DFT results

[vdW-DF2] t-HfO2, under uniaxial strain of +1.6% in the [100] direction: volume = 12.1 Å³ per atom; vs expt.: unstrained HfO2 (P21/c): volume 11.53 Å³/atom (diffraction)
[rev-vdW-DF2] MgPbO2 (magnesium lead oxide) [P4/nmm]: hole mass (harmonic mean over directions) = 1.086 m_e
[PET-OMAD-S (machine-learned potential)] intermetallic AuSn3 [Fm-3m] (remark: without LO-TO splitting): highest zone-center phonon = 102 cm⁻¹
[PET-MAD-S 1.6+D3(BJ) (machine-learned potential)] ordered Cd0.4Zn0.6Se0.2Te0.8 [R3m], under an applied pressure of 1 GPa: volume = 28.7 Å³ per atom
[MACE-MPA-0 (machine-learned potential)] rhombohedral B4C [R-3m]: formation energy = -0.06 eV per atom; vs expt.: formation enthalpy -0.149 eV/atom
[PW91] PbS [P63/mmc] (remark: doubtful: it includes the strain energy of another functional's geometry): energy relative to the rocksalt structure = 61.42 meV/atom
[PBEsol] GeSn3O8 [C2/m]: electron effective mass = 0.18 electron masses
[PBE+U] Mn1 Na2 O5 Si1 [P4/nmm]: largest spin moment on one atom = 3.010 μB